2H-tin disulfide (P-3m1); r²SCAN+D3(BJ); mean lattice thermal conductivity at 300 K 11.67 W/(m K); lattice thermal conductivity across the c axis at 300 K 16.38 W/(m K); mean lattice thermal conductivity at 300 K with a single isotope of each element 11.92 W/(m K) [lab value: SnS2 (P-3m1): thermal conductivity 3.45 W/(m K) (nanostructure, 16 nm, in the basal plane, 295 K, microfabricated thermoelectric measurement platform)]
AgGeSiAsP2 (P1); r2SCAN; density of states within about 0.4 eV of the Fermi level 0.135 states/eV per atom; shear modulus (Hill average) 33.06 GPa; Young's modulus (Hill average) 87.02 GPa; highest zone-centre vibration of the computed cell 487.6 cm⁻¹; energy of mixing from AgGeSiP3 and AgGeSiAs3 in the Cm structure 6.153 meV/atom; Poisson's ratio (Hill average) 0.316
full-Heusler Co2MnGa, under uniaxial strain of +1.5% in the [111] direction; PBEsol; volume 11.3 Å³ per atom
YSi2 (P6/mmm), -0.8% uniaxial strain along [0001]; PBEsol; lowest optical phonon at the zone centre (negative if imaginary) 146.3 cm⁻¹
GeSi7C8 (R3m); r2SCAN; lowest optical phonon at the zone centre (negative if imaginary) 99.97 cm⁻¹; mean lattice thermal conductivity at 300 K 223.4 W/(m K); lattice thermal conductivity across the c axis at 300 K 279.0 W/(m K); lattice thermal conductivity along the c axis at 300 K 112.2 W/(m K); mean lattice thermal conductivity at 300 K with a single isotope of each element 276.8 W/(m K)
gallium niobate (I4_1md); r2SCAN; mean electron mass 1.16 electron masses
Cu2HgSiSe4 (I-42m); BEEF-vdW; energy of formation -0.25 eV per atom
Au2HgGeTe4 (I-42m), lattice parameters set to Au2HgSiTe4 values; HSE06; density of states within about 0.2 eV of the Fermi level 0.028 states/eV per atom
defect chalcopyrite zinc aluminum telluride; PBEsol; bulk modulus 34 GPa
Ag2In2SeTe3 (C2); LAK; mean electron mass 0.09 electron masses
NbWTi2Si4 (Pmm2); BEEF-vdW; density of states within about 0.2 eV of the Fermi level 0.540 states/eV per atom
W5Cu (Cmmm), lattice parameters set to W5Ag values; PBEsol; density of states within about 0.2 eV of the Fermi level 0.848 states/eV per atom; Drude plasma energy (mean over directions) 4.295 eV; resistivity times mean free path, ρλ (mean over directions) 11.87 10⁻¹⁶ Ω m²
Mo5PtAl2 (P-4m2); HISS; density of states within about 0.2 eV of the Fermi level 0.508 states/eV per atom
InAlN2 (I-42d), under uniaxial strain of -1% in the [001] direction; AM05; energy relative to the unstrained cell 0.499 meV/atom; uniaxial stress, positive in tension -1.161 GPa
KRbCdFCl3 (Imm2); r²SCAN+D3(BJ); mean electronic relative permittivity 2.580; long-wavelength refractive index (mean over directions) 1.606
K2WOCl5 (I4mm); HSE06; calculated band gap 0.00 eV